Calculated properties

formula  space group  system  experimental value  theory  volume [Å³/atom]
SbNS2Cl6  Immm  -  volume = 26.22 Å³/atom (diffraction)  rVV10  25.4
tetragonal NbRh  P4/mmm  -  volume = 15.38 Å³/atom (diffraction)  PET-OMat-S (machine-learned potential)  16.0
Ta6Cd3Ag  Amm2  -  -  optPBE-vdW  19.3
Mg2NF  I41/amd  -1% biaxial strain in the (110) plane  unstrained Mg2NF (I41/amd): volume = 11.00 Å³/atom (diffraction)  PET-OMat-S (machine-learned potential)  11.1
tetragonal SrPt2ZnAl  I-4m2  -  -  PBEsol  19.3
hexagonal Ti2CuAg3  P-6m2  (11-20)-plane biaxial strain: +1.5%  -  SevenNet-l3i5 (machine-learned potential)  16.6
tetragonal Li3NbO4  I4/mmm  (110)-plane biaxial strain: -1.5%  unstrained Li3NbO4 (C2/m): volume = 9.39 Å³/atom (20 K, diffraction)  TM  8.6
trigonal Sc3As2S  P-3m1  (0001)-plane biaxial strain: +1.2%  -  PET-OMAD-S (machine-learned potential)  19.2
tetragonal CsHS  I4mm  -  -  PBEsol  32.1
Ti3Cu  Pm-3n  -  Ti3Cu (P4/mmm): volume = 15.53 Å³/atom (diffraction)  PBEsol  14.9
tetragonal Lu3Zn2Ga  P4/mmm  -  -  r2SCAN  20.7
tetragonal K2AuBr4  P4/mmm  -  -  r2SCAN+SOC  34.3
NbRuNiAl  I-4m2  -  -  HSE03+SOC  13.9
Sn4STe3  R-3m  -  -  r2SCAN  30.2
monoclinic WTeSe4  P2/m  -  -  r2SCAN+rVV10  25.2
cubic NbIrPb  F-43m  -  -  rSCAN  20.7
rhombohedral ordered Cd0.2Zn0.8S  R3m  -  -  r2SCAN  20.6
trigonal Al6PAs2Sb3  P3m1  (0001)-plane biaxial strain: +1.5%  -  PET-OMat-S (machine-learned potential)  26.9
tetragonal BaMg2Cu2  I4/mmm  +1.5% uniaxial deformation along [001]  -  LDA  21.9
trigonal RuCoPbO6  P312  under 2 GPa  -  PBEsol  11.8
monoclinic ZnGaSnBi3  C2  -  -  r2SCAN  33.9
rhombohedral ordered In0.25Al0.75As0.5Sb0.5  R3m  (0001)-plane biaxial strain: -3%  -  PET-OMAD-S (machine-learned potential)  26.2
orthorhombic ordered Mg0.5Hg0.25Zn0.25Te  Pmm2  -  -  HSE06  32.9
rhombohedral La2Sc3In2N7  R3m  -  -  MACE-MPA-0 (machine-learned potential)  13.7
Mn3FeRu2Ni3Ga3  Imm2  -  -  HSE06  13.0
rock-salt CdS  Fm-3m  +0.5% biaxial strain in the (110) plane  unstrained CdS (F-43m): volume = 24.81 Å³/atom (diffraction)  HISS  20.2
CuPt-ordered In0.5Al0.5P  -  under 3 GPa  -  GFN1-xTB (tight binding)  22.9
monoclinic TlCu3O2  P2  -  -  PBEsol+U  15.6
orthorhombic Ga2AlP2As  Imm2  -  -  mBEEF  21.2
hexagonal Sc3Au2Sn3  P-62m  -  -  PET-OMat-S (machine-learned potential)  21.7
rhombohedral ordered Mg0.25Cd0.75S0.5Se0.5  R3m  -  -  HSEsol  20.3
rhombohedral GeSb3  R-3m  -  -  HSEsol  27.6